Simulation summary

## Zn3BN3 (space group P4/mmm), neutral N vacancy (6-fold site), 28-atom cell, from the pure elements
MACE-MPA-0 (machine-learned potential) results
formation energy: 0.99 eV

## ordered ZnTe₀.₅Se₀.₂₅S₀.₂₅ (space group P4̄2m), neutral sulfur-on-selenium antisite, relative to the pure elements, supercell of 32 atoms
PBE+D3(BJ) results
remark: doubtful: it includes the strain energy of another functional's geometry
formation energy: -0.41 eV

## ordered Ga₀.₈Al₀.₂P₀.₄As₀.₆ (space group Cm), arsenic-site germanium (site 2 of 3), substitution level 1/9
PBEsol+D3 results
theoretical largest eigenvalue gap in the neighborhood of the Fermi level: 0.711 eV
theoretical energy gap between occupied and unoccupied states: 0.000 eV

## Ni-Al compound NiAl₂ (space group Immm), (001) surface plane, 12.0 Å slab
DFT (r2SCAN) results
remark: doubtful: it includes the strain energy of another functional's geometry
surface formation energy: 1.80 J m⁻²

## ordered Sn₀.₂₅Si₀.₇₅ (010) surface (space group Fmm2), 4.8 Å thick hydrogen-passivated film
DFT (PBE) results
CBM depth below vacuum: 3.87 eV

## Te (space group P3121)
DFT (LDA) results
mean atomic volume: 32.1 Å³ per atom
lab value: volume = 33.94 Å³/atom (diffraction)

## B1 NaH
PW91 results
mean atomic volume: 14.3 Å³ per atom
lab value: volume = 14.53 Å³/atom (diffraction)

## ZnPO₃ (space group R3)
HSE06@PBE results
theoretical band gap: 3.03 eV